Simulation summary

compound	symmetry	system	functional	remark	result	measured
Hf2N4NbV	C2/m, monoclinic	[010] axis strained by +1.6%, remaining dimensions unchanged	DFT (PBEsol)	-	density of states within about 0.2 eV of the Fermi energy 0.403 states/eV per atom; spin polarization P close to the Fermi level -1.53 %; largest local spin magnetic moment μ_spin 0.547 Bohr magnetons; energy difference ΔE with respect to the unstrained lattice 3.935 meV atom⁻¹; uniaxial stress (tension positive) 7.389 GPa	-
NiB2C2	Pnnm	-	DFT (PBE)	-	net spin moment 0.00 Bohr magnetons per atom	-
Ba2O6RuTi	P4/mmm, tetragonal	-	DFT (PBEsol)	-	net spin moment 0.03 Bohr magnetons per atom	-
MoSe4Ti	P-6m2, hexagonal	-	DFT-LDA	-	density of states within about 0.2 eV of the Fermi energy 0.248 states/eV per atom	-
NbSbSe4	P-6m2, hexagonal	-	PBE+D3(BJ)	-	volume 23.1 Å³ per atom	-
2H-AlCuO2	-	-	DFT (PBE)	without LO-TO splitting	highest phonon wavenumber at q = 0 (without LO–TO splitting) 813 cm⁻¹	AlCuO2 (delafossite 3R, R-3m): highest zone-centre phonon 773 cm⁻¹ (powder, 300 K, Raman spectroscopy)
ordered Sn0.75Si0.25	P-4m2, tetragonal	+1.6% [110] uniaxial strain	AM05	-	calculated energy band gap 0.00 eV	-
WMoSe4	P-6m2	-	GW (G₀W₀@LDA)	-	calculated minimum direct band gap 1.711 eV	WMoSe4 (alloy, P63/mmc): smallest direct gap 1.56 eV (optical absorption at room temperature)
ilmenite NiTiO3	R-3	-1.2% biaxial strain in the (0001) plane	DFT (PBE)	-	net spin moment 0.40 Bohr magnetons per atom	unstrained NiTiO3 (R-3): saturation moment per atom 0.446 μB (in a saturating field, 1.5 K, pulsed-field magnetisation)
In3Te2S	I4/mmm	-	DFT (PBEsol)	-	volume 27.0 Å³ per atom	-
spinel CoFe2O4	-	-	DFT (PBE)	-	calculated energy band gap 0.00 eV	-
Sn2PtS6	P-3m1	-	DFT-LDA	-	bulk elastic modulus 50 GPa	-
O6RuSnSr2	I4/m, tetragonal	-	BLYP	not the ground state; doubtful: it includes the strain energy of another functional's geometry	ΔH_f -2.07 eV atom⁻¹	-
AlO5ScZr	Amm2, orthorhombic	under 6 GPa pressure	WC	-	calculated minimum direct band gap 4.228 eV	-
MoNb3Ru4	Pmmm, orthorhombic	-	LAK	doubtful: it includes the strain energy of another functional's geometry	ΔH_f -0.09 eV atom⁻¹	-
Sn4GeSi3	R3m	+0.5% biaxial strain in the (0001) plane	DFT (PBE)	-	density of states within about 0.2 eV of the Fermi energy 0.151 states/eV per atom	-
Pb2TiSiO6	P4/mmm	-	SevenNet-0 (machine-learned potential)	-	bulk elastic modulus 175 GPa	-
cubic perovskite HfO3Sr	-	-	PET-OMat-S (machine-learned potential)	-	volume 14.2 Å³ per atom	-
AsB	P6_3/mmc, hexagonal	-	rev-vdW-DF2	-	crystallographic density D_x 3.879 g/cm³; average nearest-neighbor distance ⟨d_NN⟩ 1.948 angstrom; lattice parameter a 3.373 angstrom; mean distance d_avg of the 3 nearest atoms from the As site 1.948 angstrom	AsB (F-43m): density 5.22 g/cm³
beta-Ge3N4	P63/m	-	rev-vdW-DF2	-	calculated energy band gap 1.82 eV	-
Al3Ga4P7	R3m, rhombohedral	R3m site ordering, fraction of unlike pairs = 43%	DFT (PBE)	-	ΔH_f -0.51 eV atom⁻¹	-
SnGe	F-43m	-	GFN1-xTB (tight binding)	-	G_Hill 22.94 GPa; modulus of elasticity (Hill average) 61.58 GPa; total energy per atom referenced to the wurtzite (B4) structure -19.75 meV atom⁻¹; ν_H 0.342; Vickers hardness predicted by an empirical model 3.464 GPa; speed of sound (longitudinal, polycrystalline) 4.126 km/s	-
CdInAlO4	R3m	-	DFT (PBEsol)	without LO-TO splitting	highest phonon wavenumber at q = 0 (without LO–TO splitting) 672 cm⁻¹	-
Al4CoCuNi2	Pmmm, orthorhombic	-	DFT (PBEsol)	-	density of states within about 0.2 eV of the Fermi energy 0.458 states/eV per atom	-